{"formula": "zircon-type YVO4", "observed": "C44 48.3 GPa; YVO4 (I41/amd): Poisson's ratio 0.33 (single crystal, Nd-doped)", "xc": "r2SCAN meta-GGA", "elastic tensor component C44 [GPa]": 49.98, "Poisson's ratio (Voigt–Reuss–Hill average)": 0.332, "longitudinal acoustic velocity (polycrystalline average) [km s⁻¹]": 7.078, "speed of sound (shear waves, polycrystal) [km s⁻¹]": 3.551, "Debye temperature derived from elastic moduli [K]": 500.0}